At the DFT (LDA) level, a two-dimensional crystal of ordered Hf₀.₅Zr₀.₅SnTe₄ shows a density of states N(E) averaged over approximately EF ± 0.2 eV of 0.370 states/eV per atom.

According to DFT-PBEsol, AgIn₂NaS₄ (No. 12) (at 3 GPa) has a lattice parameter along the a axis of 14.43 Å, a lattice parameter b of 3.709 Å, a c-axis lattice parameter of 6.382 Å, a mass density of 5.266 g/cm3, a mean distance to the closest neighbouring atom of 2.633 Å and a shortest Na–neighbor distance in the first coordination shell of 2.771 Å.

At the MACE-MPA-0 (machine-learned potential) level, HfZr2Nb2C2N3 (Imm2) (+0.8% uniaxial strain along [100]) shows a strain energy per atom of 0.802 meV atom⁻¹ and a uniaxial stress σ (positive in tension) of 2.697 GPa.

At the DFT (LDA) level, BiGe₂Sb₃Te₈ (No. 160) (remark: doubtful: it includes the strain energy of another functional's geometry) shows a formation enthalpy of 0.0 eV atom⁻¹.

According to PBE+SOC, a two-dimensional crystal of GeS₄Sb₂ (remark: doubtful) has a vacuum work function of 5.9 eV.

When PtMn (P4/mmm) is measured, the ordered moment is 4.3 μB (powder, for Mn, 295 K, neutron diffraction). At the LDA (VWN) level, PtMn (P4/mmm) (remark: not the ground state) shows a density of states N(E) averaged over approximately EF ± 0.2 eV of 0.767 states/eV per atom, an average electron speed at the Fermi level of 4.234 10⁵ m/s, a spin polarization near the Fermi level of -4.69 % and a maximum spin magnetic moment on a single atom of 3.637 Bohr magnetons.

According to MACE-MPA-0+D3(BJ) (machine-learned potential), Al5As4Sb (R3m) has a VRH shear modulus G of 32.49 GPa, a modulus of elasticity (Hill average) of 86.17 GPa, an elastic modulus C11 of 133.0 GPa, an elastic modulus C12 of 59.84 GPa, an elastic modulus C13 of 53.66 GPa and an elastic modulus C33 of 144.0 GPa.

According to DFT-r2SCAN, Ge₂Si₈Ta₂W₃ (No. 42) (+2% biaxial strain in the (001) plane) has a density of states N(E) averaged over approximately EF ± 0.4 eV of 0.240 states/eV per atom, a strain energy per atom of 15.53 meV atom⁻¹ and a mean in-plane normal stress in the tension-positive convention of 8.504 GPa.

According to PET-OMat-S (machine-learned potential), CrGa₈W (No. 12) (remark: without LO-TO splitting) has a highest optical phonon frequency at Γ of 208 1/cm.

According to PBE0@PBE, H₈InN₄Rb (No. 85) (+0.75% biaxial strain in the (001) plane) has a calculated minimum vertical band gap of 4.768 eV.

Measurements on unstrained La2O7Si2 (P-1) find a volume of 13.17 Å³/atom (diffraction). According to DFT-r2SCAN, La₂O₇Si₂ (No. 11) (+1.5% biaxial strain in the (001) plane) has an atomic volume of 15 Å³ per atom.

At the DFT-r2SCAN level, C₄Cr₃Nb₃ (No. 99) (at 2.5 GPa) shows a total magnetic moment per atom of 0.8 μ_B/atom.

At the LAK level, C₂GeMn₆Zn (No. 123) (remark: doubtful: it includes the strain energy of another functional's geometry) shows a formation enthalpy of 0.3 eV atom⁻¹.

According to DFT-PBEsol, Ag6Cu6Sn3Sb (Pmm2) (-4.5% biaxial strain in the (001) plane) has a first-shell Ag bond distance (max.) of 3.401 Å and a strain component in the direction normal to (001) of 7.990 %.

According to DFT-PBEsol, Zr2Al (I4/mcm) has a density of states N(E) averaged over approximately EF ± 0.2 eV of 1.089 states/eV per atom.

At the rVV10 level, PbS (No. 62) (on the lattice of SnS) shows a max. Γ phonon freq. (computed cell) of 256.9 1/cm.

Experiment gives O3W (monoclinic, P21/c) a band gap of 2.8 eV. According to DFT (LDA), ReO3-type O₃W has a calculated band gap of 0.5 eV.

Experiment gives Sn (Fd-3m) a volume of 34.19 Å³/atom (diffraction). According to GFN1-xTB (tight binding), alpha-Sn has an atomic volume of 34 Å³ per atom.

Experiment gives PdS2 (Pbca) a = 5.46, b = 5.541, c = 7.531 Å (powder, on the paper's own axes) and a density of 4.71 g/cm³ (orthorhombic). At the PBE+D3(BJ) level, PdS2 (Pbca) shows a lattice parameter along the a axis of 5.528 Å, a lattice parameter b of 5.591 Å, a c-axis lattice parameter of 7.075 Å, a mass density of 5.181 g/cm3, a mean distance to the closest neighbouring atom of 2.172 Å and a closest interatomic contact involving palladium of 2.342 Å.

At the PW91 level, CoF2 (P42/mnm) (+1.6% biaxial strain in the (001) plane) shows a total magnetic moment per atom of 1.0 μ_B/atom.

According to DFT-PBEsol, HfZr2O6 (C2) has a me* of 0.63 m0.

At the PET-OMat-S (machine-learned potential) level, Na₂O₆SnW (No. 148) (remark: without LO-TO splitting) shows a highest optical phonon frequency at Γ of 868 1/cm.

At the DFT-PBE level, CaHgMg₂Se₄ (No. 160) shows a mass density of 5.396 g/cm3, a mean distance to the closest neighbouring atom of 2.831 Å, a lattice parameter along the a axis of 4.045 Å, a c-axis lattice parameter of 39.42 Å and a mean radius of the first coordination shell around the selenium site of 2.850 Å.

According to DFT-PBEsol, CPb₂ (No. 74) (remark: doubtful) has a density of states N(E) averaged over approximately EF ± 0.2 eV of 0.424 states/eV per atom.

According to DFT-PBEsol, WReS6 (P4/m) has a mass density of 5.759 g/cm3, a mean distance to the closest neighbouring atom of 2.215 Å, a lattice parameter along the a axis of 5.956 Å, a c-axis lattice parameter of 4.571 Å and an average nearest-neighbor distance at the 6-coordinate W site of 2.325 Å.

At the DFT-PBEsol level, CoMgO₂ (No. 26) (-2.25% biaxial strain in the (001) plane, other dimensions held) shows a maximum spin magnetic moment on a single atom of 2.231 Bohr magnetons and a mean in-plane normal stress in the tension-positive convention of -7.333 GPa.

At the GW (G0W0 from PBE) level, AlBN2 (R3m) shows a calculated band gap of 4.6 eV.

According to Stillinger-Weber (force field), Hg3Zn3S5Se (P3m1) (remark: without LO-TO splitting) has a highest optical phonon frequency at Γ of 448 1/cm.

At the DFT-PBEsol level, GaN₂Y (No. 26) shows a me* of 0.24 m0.

At the MACE-MPA-0 (machine-learned potential) level, As₃Cl₃Ge₂Sr₂ (No. 8) (remark: doubtful: it relaxed to a cell whose proportions differ from the given one's by over 8%) shows an atomic volume of 30 Å³ per atom.

At the PBE+U level, Ca₄Co₆MoO₁₆ (No. 42) shows a total magnetic moment per atom of 0.0 μ_B/atom.

At the optB88-vdW level, CSeSi₂Te₅ (No. 156) (remark: doubtful: it includes the strain energy of another functional's geometry) shows a formation enthalpy of 0.5 eV atom⁻¹.